Calculated properties

Formula & Symmetry & Functional & Remark & Result & experiment \\
\hline
pyrite copper disulphide & - & derived from the RPA on formation and cohesion (on r2SCAN's orbitals) & - & formation energy per S atom by the RPA -0.25 eV & - \\
ZnAlCrO4(001) surface & Imma & r2SCAN+U & - & ionization energy 5.94 eV & - \\
germanium(IV) nitride (Ge3N4) & I-43d & DFT (r2SCAN) & - & electronic permittivity by r2SCAN 5.31 & - \\
MnZr3N5 & C2/m & DFT (r2SCAN) & - & volume 12.9 Å³/atom & - \\
CrRu2 & Cmcm & DFT (r2SCAN) & - & density 10.61 g/cm³; energy above competing phases 117 meV/atom; cohesive energy 5.24 eV/atom; states at Fermi level 1.00 per eV per atom & - \\
cubic strontium cobaltate & - & r2SCAN+U & - & density 5.76 g/cm³; energy above competing phases 85 meV/atom; states at Fermi level 0.26 per eV per atom & density = 5.605 g/cm³ (perovskite, from unit-cell volume) \\
V2Pd5Cu & Cmmm & DFT (r2SCAN) & - & net magnetic moment 0.03 μB/atom & - \\
Zr2WSe7 & P-3m1 & r2SCAN+rVV10 & - & volume 25.0 Å³/atom & - \\
LaFe4Al8(-111) surface & P1 & DFT (r2SCAN) & - & surface energy 1.39 J/m2 & - \\
BaMoS3 & Pnma & DFT (r2SCAN) & - & volume 22.5 Å³/atom & - \\
CrVF7 & Imma & r2SCAN+U+rVV10 & - & calculated least direct gap 2.10 eV & - \\
ScAg3Sb2 & P4mm & r2SCAN+rVV10 & - & density 7.81 g/cm³; energy above competing phases 30 meV/atom; cohesive energy 3.57 eV/atom; states at Fermi level 0.26 per eV per atom & - \\
MgWN2 & R3m & DFT (r2SCAN) & - & density 10.02 g/cm³; energy above competing phases 39 meV/atom; cohesive energy 5.85 eV/atom & - \\
MnIrSi(111) surface & Pnma & DFT (r2SCAN) & - & work function 4.52 eV & - \\
Co2B2O3Se3 & P1 & r2SCAN+rVV10 & - & net magnetic moment 0.02 μB/atom & - \\
SnMo2O5 & C2/c & r2SCAN+rVV10 & - & calculated band gap 0.00 eV & - \\
CuZnGaS3 & C222 & DFT (r2SCAN) & - & net magnetic moment 0.00 μB/atom & - \\
SrAgScTe3 & Cmcm & r2SCAN+rVV10 & - & net magnetic moment 0.00 μB/atom & - \\
hafnium mononitride (HfN) & P6_3/mmc & DFT (r2SCAN) & - & shear modulus 179 GPa; Young's modulus 441 GPa & HfN (Fm-3m): shear modulus = 141 GPa (isotropic average); HfN (rock salt, Fm-3m): Young's modulus = 498 GPa (orientation average from single-crystal elastic constants) \\
LiTa3N4(211) surface & Pmma & DFT (r2SCAN) & - & surface energy 2.21 J/m2 & - \\
Ag2MnSe3S & P2_1/c & r2SCAN+rVV10 & - & volume 20.8 Å³/atom & - \\
LiTlRhMo2O3(PO4)3 & P2_1/m & r2SCAN+U & - & volume 12.9 Å³/atom & - \\
alpha-quartz GeO2 & P3121 & DFT (r2SCAN) & - & volume 13.6 Å³/atom & volume = 13.54 Å³/atom (298 K, diffraction) \\
Mg2(SO4)S & P-1 & r2SCAN+rVV10 & - & formation energy -2.01 eV/atom & - \\
BaSrCu2S3 & P2_1/m & the learned potential PET-MAD, at its own relaxed structure and not DFT's & - & volume in a learned potential, at its own relaxed structure 23.30 Å³ per atom; formation energy in a learned potential, at its own relaxed structures -1.451 eV per atom; energy above rivals in a learned potential, at its own relaxed structures 72 meV per atom & - \\
SrBC2 & P2_1/c & r2SCAN+rVV10 & - & shear modulus 49 GPa; Young's modulus 126 GPa & - \\
BiRuO5 & P-1 & r2SCAN+rVV10 & - & largest atomic moment 1.34 μB; magnetisation 0.03 T; lead of parallel spins over the best other order -203 meV per magnetic atom & - \\
AlZrMoS5 & P1 & r2SCAN+rVV10 & the magnetic order is undecided & largest atomic moment 0.25 μB; magnetisation 0.00 T; size of the spin polarisation at Fermi level 52 %; lead of parallel spins over the best other order 0.0 meV per magnetic atom & - \\
RhSbSe & P2_13 & r2SCAN+rVV10 & - & calculated least direct gap 1.22 eV & - \\
Sc2TaOs5B2 & P4/mbm & DFT (r2SCAN) & - & net magnetic moment 0.00 μB/atom & - \\
Mg2MoSe3 & P1 & r2SCAN+rVV10 & - & volume 20.3 Å³/atom & - \\
Fe5Pd & P4/mmm & DFT (r2SCAN) & the magnetic order is undecided & net magnetic moment 2.41 μB/atom & - \\